Simulation summary

trigonal MgNi₂Sn₂ (P3̄m1) / r2SCAN / shear modulus G: 57 GPa / E-modulus: 145 GPa
orthorhombic Cr₃S₆Ti (Cmc2₁) / r2SCAN / density: 3.70 g/cc / energy relative to competing phases: 21 meV/atom / cohesive energy: 4.46 eV/atom
orthorhombic CeMn₂NSi (Cmcm) / r2SCAN / magnetic moment per atom: 0.00 μB/atom
K2Na3Cd5O5F5 (Pmm2) / HSE06 / theoretical energy band gap: 1.50 eV
rhombohedral MoO₃Sc (R3̄) / the learned potential PET-MAD, at its own relaxed structure and not DFT's / equilibrium volume predicted by a machine-learned interatomic potential: 11.33 A^3/atom / E_f (MLIP energies, MLIP-relaxed geometries): -2.673 eV/atom / ML-potential decomposition energy (negative if stable, all structures relaxed with the same potential): 216 meV/atom
monoclinic F₆TlY (P2₁/m) / r2SCAN / theoretical energy band gap: 3.55 eV
hexagonal BaO₆PoTe (P6̄c2) / r2SCAN / magnetic moment per atom: 0.00 μB/atom
cubic CaFe₄P₁₂ (Im3̄) / r2SCAN / formation energy: -0.47 eV/atom
infinite-layer CaCuO₂ / r2SCAN / theoretical min. direct gap: 1.03 eV
triclinic Cl₆H₄N₂Si₃ (P1) / r2SCAN+D4 / density: 1.71 g/cc / energy relative to competing phases: 63 meV/atom
Sr2CaTeO6 (P21/c), gap: HSE06 / the Bethe-Salpeter equation (on r2SCAN's bands, from HSE06's gap) / E_opt (lowest bright exciton, band gap from HSE06): 5.18 eV
monoclinic Al₁₁Tc₄ (C2/m) / r2SCAN / formation energy: -0.43 eV/atom
orthorhombic Al₂Ca₆Ni (Immm) / r2SCAN / cell volume per atom: 30.1 A^3/atom
hexagonal Cr₃SiTa₂ (P6₃/mmc) / r2SCAN / compression modulus: 257 GPa
hexagonal SeZn / G₀W₀@r2SCAN, before the exciton / theoretical QP gap E_g (G₀W₀, no e–h interaction): 2.77 eV
CsAtF6 (R-3) / r2SCAN+rVV10 / magnetic moment per atom: 0.00 μB/atom
triclinic AgO₈TlW₂ (P1̄) / r2SCAN / density: 8.56 g/cc / energy relative to competing phases: 20 meV/atom / cohesive energy: 5.35 eV/atom
orthorhombic perovskite CoDyO₃ / r2SCAN / cell volume per atom: 10.2 A^3/atom; vs experiment: volume 10.35 Å³/atom (diffraction)
monoclinic BaH₃N (C2/m) / r2SCAN / density: 3.33 g/cc / energy relative to competing phases: 34 meV/atom / cohesive energy: 3.36 eV/atom
rhombohedral LaCmBr₆ (R3) / r2SCAN+rVV10 / formation energy: -2.09 eV/atom
La2Ti3O9 (P4/mmm) / r2SCAN+U / cell volume per atom: 12.7 A^3/atom
cubic LiScSi (F4̄3m) / PBE / magnetic moment per atom: 0.00 μB/atom
cubic As₂Cd₃ (Pn3̄m) / r2SCAN+rVV10 / cell volume per atom: 25.6 A^3/atom; vs experiment: As2Cd3 (I41/acd): volume 25.36 Å³/atom (100 K, diffraction)
tetragonal BiHfNSr (P4/nmm) / HSE06 / theoretical energy band gap: 0.00 eV